First-principles data

Crystal & Space group & System & Functional & Remark & net spin moment [Bohr magnetons per atom] & experimental value \\
\hline
trigonal AgCrTe$_2$(11$\bar{2}$0) surface & P$\bar{3}$m1 & d$_{slab}$ = 4.2 Å & AM05 & - & 0.8 & - \\
cubic GdPt$_3$(111) surface & Pm$\bar{3}$m & d$_{slab}$ = 9.4 Å & DFT-PBEsol & - & 1.8 & - \\
trigonal VSe$_2$ & P$\bar{3}$m1 & - & rev-vdW-DF2 & not the ground state & 0.1 & - \\
Ni12Ge2AlSi & I4/mmm & - & DFT-PBE & - & 0.0 & - \\
diaboleite (H$_4$Pb$_2$CuO$_4$Cl$_2$) & - & - & PBE+U & - & 0.1 & - \\
Ni2PClBr2 & Pmm2 & sheet, 2 layers & DFT (LDA) & - & 0.0 & - \\
NbMnGe4 & - & (100) film, about 8 Å thick ({001} on the underlying tetragonal axes) & DFT-r2SCAN & - & 0.5 & - \\
rhombohedral VCo$_2$Ni & R$\bar{3}$m & - & DFT-PBEsol & - & 0.2 & - \\
orthorhombic Co$_2$Pd(100) surface & Immm & d$_{slab}$ = 6.5 Å & DFT-PBEsol & - & 1.4 & - \\
orthorhombic CoPt$_2$Ni & Cmmm & - & rVV10 & - & 0.8 & - \\
cubic MnS$_2$ & Pa$\bar{3}$ & - & DFT-PBE & - & 0.3 & - \\
TiNbO4 & I-4m2 & - & DFT (LDA) & - & 0.1 & - \\
tetragonal MoFePt$_2$(110) surface & P4/mmm & d$_{slab}$ = 3.8 Å & DFT-PBEsol & - & 0.9 & - \\
L12 Fe$_3$Ni & Pm$\bar{3}$m & - & DFT-PBEsol & - & 2.0 & - \\
tetragonal rutile VO$_2$ & - & - & revPBE & - & 0.3 & - \\
B20 MnSi(001) surface & - & d$_{slab}$ = 9.0 Å & DFT (LDA) & - & 0.7 & - \\
L10 NiFe & P4/mmm & (110) surface, 7.1 Å film & DFT-PBEsol & - & 1.7 & - \\
L12 PtNi3 & Pm-3m & (111) surface, 10.6 Å film & DFT-PBE & - & 0.7 & - \\
CdCl2-type NiCl2 & R-3m & sheet, 2 layers & PBE+D3(BJ) & - & 0.7 & - \\
tetragonal CaCo$_2$P$_2$ & I4/mmm & - & DFT-PBEsol & - & 0.2 & - \\
monoclinic VSn$_2$S$_2$Se$_4$ & C2/m & sheet, 2L & DFT-PBEsol & doubtful: the cells may differ in a second way, such as a distortion that only some of them made, so their differences needn't come from the stated change & 0.1 & - \\
L12 Ni$_3$Fe & Pm$\bar{3}$m & - & DFT-PBE & - & 1.2 & saturation moment per atom 1.183 μB (magnetic induction) \\
monoclinic Co$_5$NiCu$_2$ & P2/m & - & DFT-PBE & - & 1.1 & - \\
orthorhombic PdIrCo$_6$ & Pmm2 & - & DFT-r2SCAN & - & 1.5 & - \\
hexagonal MnPdGe & P$\bar{6}$2m & - & DFT (LDA) & - & 1.1 & saturation moment per atom 1.167 μB (powder, 6 K, saturation magnetization) \\
Fe & - & (001) film, thickness ≈ 7 Å, Mn substituted for the outermost Fe & DFT-PBE & - & 2.5 & - \\
fcc Co(001) surface & - & d$_{slab}$ = 5.2 Å & PW91 & - & 1.8 & - \\
Heusler MnNi$_2$Sb(110) surface & - & d$_{slab}$ = 4.2 Å & DFT-PBE & - & 1.2 & - \\
orthorhombic CoNiSi$_2$(110) surface & Pmm2 & d$_{slab}$ = 6.5 Å & DFT-PBE & - & 0.0 & - \\
CuO & - & (101) film, thickness ≈ 8 Å, Se substituted for the outermost O & DFT-PBEsol & - & 0.0 & - \\
Fe2SeTe & P4mm & sheet, 2 layers & rev-vdW-DF2 & - & 0.9 & - \\
monoclinic TaMnGe$_4$(100) surface & C2/m & d$_{slab}$ = 12.2 Å & DFT-PBEsol & - & 0.2 & - \\